Simulation summary

Q: What does PBEsol give for In3BP4 (P-43m)?
A: The Poisson's ratio (Hill) is 0.286, the Vickers hardness (empirical model) is 6.189 GPa, the longitudinal wave velocity of the polycrystalline aggregate is 5.398 km s⁻¹, the shear sound speed (polycrystalline) is 2.954 km s⁻¹ and the elastic-constant Debye temperature T_D is 354.5 K.

Q: What does PBEsol give for calcium magnesium silicide (P4/nmm)?
A: The K_0 is 51 GPa.

Task: estimate the SCAN result for Sn3PbBa2O9 (P4/mmm).
Answer: m_e* 0.23 m₀

Q: What does PBE+D3(BJ) give for SnZrS2Se2 (P3m1) (ε = +2% along [1-100], all other strain components zero)?
A: The mean nearest-neighbour (NN) spacing is 2.622 angstrom, the minimum first-shell coordination distance d_min of Sn is 2.604 angstrom and the longest Sn–neighbour distance in the first coordination sphere is 2.715 angstrom.

Q: What does PBEsol give for AlZr2 (I4/mcm) (+1.6% biaxial strain parallel to (001))?
A: The volume is 21 Å3/atom.

Q: What does PBE give for BiSr2AsO6 (I4/m) (-3% biaxial strain parallel to (001))?
A: The energy difference ΔE with respect to the unstrained lattice is 19.24 meV/atom and the mean in-plane stress (negative in compression) is -7.332 GPa.

Task: estimate the PBE result for α-tungsten silicide.
Answer: volume 14 Å3/atom
Experiment gives it a volume of 13.48 Å³/atom (diffraction).

Task: estimate the PBEsol result for Nb2Pd3Se8 (Pbam) (+1% biaxial strain parallel to (001)).
Answer: volume 23 Å3/atom

Task: estimate the MACE-MPA-0 (machine-learned potential) result for SnAgLi (P6_3/mmc).
Answer: volume 20 Å3/atom

Task: estimate the PET-OMat-S (machine-learned potential) result for SnRbCsCl6 (F-43m).
Answer: K_0 9 GPa

Q: What does r2SCAN give for AgZnFeF6 (P321)?
A: The net spin moment is 0.2 μ_B/atom.

Q: What does PBEsol give for Mo2Hf2CN3 (P-6m2) (+1.5% [11-20] uniaxial strain)?
A: The electronic density of states near the Fermi level (within about 0.2 eV) is 0.496 states/eV per atom, the energy difference ΔE with respect to the unstrained lattice is 2.843 meV/atom and the applied uniaxial stress (σ > 0 for tension) is 5.503 GPa.

Q: What does SCAN give for zirconium sulfocarbide MAX phase (at 5 GPa)?
A: The volume is 15 Å3/atom.
When Zr2CS (P63/mmc) at ambient pressure is measured, the volume is 15.12 Å³/atom (diffraction).

Q: What does LDA give for ordered Cd0.5Hg0.5Te (P3m1) (remark: without LO-TO splitting)?
A: The highest optical phonon frequency at Γ is 152 cm⁻¹.

Task: estimate the LDA result for WZrC2 (P-6m2).
Answer: electronic density of states near the Fermi level (within about 0.2 eV) 0.642 states/eV per atom and ⟨v_F⟩ 3.097 10⁵ m/s

Task: estimate the SevenNet-l3i5 (machine-learned potential) result for ScTi2LaO6 (Cm).
Answer: lowest zone-center optical phonon frequency (negative if imaginary) -80.69 cm⁻¹

Q: What does LDA give for bismuth iron oxide (R3c)?
A: The a-axis lattice constant is 5.379 angstrom, the unit-cell edge length c is 13.06 angstrom, the crystal density is 9.523 g cm⁻³, the mean nearest-neighbour (NN) spacing is 2.001 angstrom, the minimum first-shell coordination distance d_min of O is 1.910 angstrom and the longest O–neighbour distance in the first coordination sphere is 1.941 angstrom.
In the lab, BiFeO3 (R3c) shows a = 5.571, c = 13.858 Å (rhombohedrally distorted perovskite, single crystal, hexagonal setting, single-crystal diffraction) and a density of 8.31 g/cm³ (polycrystal, pycnometer).

Q: What does r2SCAN give for Mo3Ru5 (Pmm2) (-3% biaxial strain in the (001) plane)?
A: The a-axis lattice constant is 2.682 angstrom, the b is 8.492 angstrom, the unit-cell edge length c is 4.870 angstrom, the crystal density is 11.88 g cm⁻³, the mean nearest-neighbour (NN) spacing is 2.632 angstrom and the minimum first-shell coordination distance d_min of Mo is 2.631 angstrom.

Q: What does MACE-MPA-0 (machine-learned potential) give for In2BP2As (P3m1) (remark: without LO-TO splitting)?
A: The highest optical phonon frequency at Γ is 612 cm⁻¹.

Task: estimate the RPBE result for NiPd2PtGe4 (Pm) (-2.25% biaxial strain parallel to (001)).
Answer: electronic density of states near the Fermi level (within about 0.2 eV) 0.352 states/eV per atom

Q: What does PBEsol give for Na6AsPS4Se4 (P1) (+1% biaxial strain parallel to (001))?
A: The directionally averaged hole effective mass (harmonic mean) is 0.886 m₀, the energy difference ΔE with respect to the unstrained lattice is 0.291 meV/atom and the mean in-plane stress (negative in compression) is 0.411 GPa.

Task: estimate the PW91 result for wurtzite AlAs (P63mc).
Answer: elastic-constant Debye temperature T_D 379.7 K
Experimentally, AlAs (cubic, F-43m) has a Debye temperature of 417 K (300 K).

Task: estimate the r2SCAN result for chalcopyrite cadmium tin diarsenide.
Answer: volume 28 Å3/atom

Task: estimate the SevenNet-l3i5 (machine-learned potential) result for AlRbSiO4 (P6_3).
Answer: volume 16 Å3/atom

Task: estimate the Stillinger-Weber (force field) result for HgZnTe2 (R3m).
Answer: volume 31 Å3/atom

Task: estimate the PBEsol result for Al2IrRh (Fm-3m).
Answer: electronic density of states near the Fermi level (within about 0.2 eV) 0.305 states/eV per atom and ⟨v_F⟩ 4.572 10⁵ m/s

Q: What does SevenNet-0 (machine-learned potential) give for Ti2Sr2Sb2OF2 (I4/mmm)?
A: The E_form is -2.3 eV/atom.

Q: What does GLLB-SC give for tetragonal perovskite lead(II) titanate (at 16 GPa) (remark: doubtful)?
A: The m_e* is 0.82 m₀.

Q: What does PBE give for In3N2As (Imm2) (-2% biaxial strain parallel to (001))?
A: The electronic density of states near the Fermi level (within about 0.2 eV) is 0.111 states/eV per atom.

Q: What does PBE give for MnFeNi6 (P4/mmm) (+1.6% biaxial strain in the (001) plane)?
A: The electronic density of states near the Fermi level (within about 0.2 eV) is 0.720 states/eV per atom, the electron spin polarization in an energy window around E_F is -45.18 %, the largest on-site spin moment is 3.373 Bohr magnetons, the energy difference ΔE with respect to the unstrained lattice is 4.216 meV/atom and the mean in-plane stress (negative in compression) is 3.568 GPa.

Q: What does GW (G₀W₀@PBE) give for HfSSe (P3m1) (+3% [0001] uniaxial strain)?
A: The computed lowest direct band-gap energy E_dir is 2.421 eV.

Task: estimate the MACE-MPA-0 (machine-learned potential) result for Co3Ti3Ge2Si (P-62m) (+1% biaxial strain parallel to (0001)).
Answer: volume 14 Å3/atom